BaBi2Al2O7 (space group R32), +0.75% biaxial strain in the (0001) plane | DD-PBE0 | theoretical electronic band gap 5.76 eV
Li₃AgIn₂Cl₆ (space group C2) | WC | theoretical electronic band gap 2.71 eV
CsRb5Au2Br4 (space group C2/m) | evGW0@PBEsol | theoretical electronic band gap 5.55 eV
LiClF (space group I4/mmm) | BLYP | theoretical electronic band gap 1.16 eV
Mg₄NiCu (space group I422) | HSE06 hybrid DFT | theoretical electronic band gap 0.00 eV
Ta₂BeCo₃ (space group R3̄m) | HSE06 hybrid DFT | theoretical electronic band gap 0.00 eV
Ba₂MgF₆ (space group I4/mmm) | DFT-LDA | theoretical electronic band gap 6.77 eV
MgZn2Te3 (space group Imm2) | optB88-vdW | theoretical electronic band gap 1.38 eV
Ca₂SiO₄ (space group Pbam) | HSE06 hybrid DFT | theoretical electronic band gap 5.11 eV
Hf₂ZrSSe₅ (space group Cm), +2% equibiaxial strain in (001), other strain components zero | DD-r2SCANH | theoretical electronic band gap 1.64 eV
FrAuSe (space group Cmcm) | HISS | theoretical electronic band gap 2.68 eV
LuTa₂Ge₂ (space group I4/mmm) | HSE06 hybrid DFT | theoretical electronic band gap 0.00 eV
hexagonal GaP, (112̄0)-plane biaxial strain: +1.5% | sX-LDA | theoretical electronic band gap 1.63 eV; vs experiment: GaP (wurtzite, P63mc): band gap 2.13 eV (nanostructure, 4 K)
RbO2Cl (space group Cmcm), +1.8% shear strain between [001] and [100] | PBE0 | theoretical electronic band gap 4.97 eV
beta-cristobalite SiO₂ (space group I4̄2d) | DD-r2SCANH | theoretical electronic band gap 10.58 eV; vs experiment: SiO2 (phase not stated): band gap 9.0 eV (300 K)
Ru₂Co (space group P6̄2m) | r2SCAN meta-GGA | theoretical electronic band gap 0.00 eV